DFT results

- Al₂Ga₂P₃Sb [#160]: PBEsol volume 22.3 Å³/atom
- RbBrF₂ [#194], biaxially strained by -2% in the (0001) plane: PBEsol volume 26.4 Å³/atom
- CuIrRuTa [#47]: r²SCAN volume 14.2 Å³/atom
- SiGe [#115], uniaxially strained by +1% along [100]: GFN1-xTB (tight binding) volume 23.2 Å³/atom
- PdIr [#166]: PET-OMat-S (machine-learned potential) volume 14.8 Å³/atom
- BiSbSe₃ [#11]: HSE06 volume 31.3 Å³/atom
- wurtzite magnesium telluride [#186], external pressure of 3 GPa: mBEEF volume 31.5 Å³/atom; vs measured: MgTe (P63mc) at ambient pressure: volume 33.00 Å³/atom (diffraction)
- GaInN₂ [#115]: PBEsol+D3(BJ) volume 13.3 Å³/atom
- Si2Se2SO [C2]: AM05 volume 22.7 Å³/atom
- WCs₂O₂F₄ [#12]: PET-MAD-S 1.6 (machine-learned potential) volume 19.0 Å³/atom
- SrZn2GeSi [Fmm2]: r²SCAN volume 19.6 Å³/atom
- Zn₂AuTi [#123]: r²SCAN volume 15.5 Å³/atom
- SiSn [#186], biaxially strained by -1% in the (0001) plane: r2SCANh volume 26.6 Å³/atom
- CdMgSeTe [#160]: HSE06 volume 30.8 Å³/atom
- Zn₃MgO₄ [#215]: HSE06 volume 11.9 Å³/atom
- Al₃InPSb₃ [#160]: r2SCAN+rVV10 volume 28.2 Å³/atom
- LiNaK₂SSe [#25]: PBEsol volume 24.8 Å³/atom
- CuAu-I ordered GaInAs₂, uniaxially strained by +2% along [001]: MS2 volume 25.5 Å³/atom
- InPt₂F₈ [#12], biaxially strained by +1% in the (010) plane: r2SCAN+SOC volume 15.5 Å³/atom
- La3Y3Bi3Te2Se [Cm]: r²SCAN volume 32.0 Å³/atom
- Zr₂HfSe₃S₃ [#1]: rev-vdW-DF2 volume 23.7 Å³/atom
- Ga₂InP₃ [#156], biaxially strained by -0.8% in the (0001) plane: PBEsol volume 21.5 Å³/atom
- Ga5P2As2Sb [R3m]: PBEsol volume 22.7 Å³/atom
- TaAlN [P4/nmm]: HSE06 volume 13.3 Å³/atom
- ScAl3O6 [P-6m2]: r²SCAN volume 10.1 Å³/atom
- strontium carbonate [#160], biaxially strained by -2.25% in the (112̄0) plane: PBEsol volume 12.2 Å³/atom; vs measured: unstrained SrCO3 (Pnma): volume 12.76 Å³/atom (diffraction)
- MoCuAl2 [P4/mmm]: LDA volume 13.5 Å³/atom
- CaBaS₂ [#166], biaxially strained by +1.6% in the (0001) plane: PET-MAD-S 1.6 (machine-learned potential) volume 28.4 Å³/atom
- CuYP₂ [#119]: r2SCAN+rVV10 volume 17.4 Å³/atom; vs measured: CuYP2 (Cmme): volume 17.13 Å³/atom (diffraction)
- Al3NP2 [P-4m2], -1.5% uniaxial strain along [001]: PBEsol volume 16.4 Å³/atom
- CoMgGe [#129], biaxially strained by +0.75% in the (001) plane: r2SCAN+rVV10 volume 15.2 Å³/atom
- Cs2CdZnF6 [Fm-3m]: CAM-B3LYP volume 16.5 Å³/atom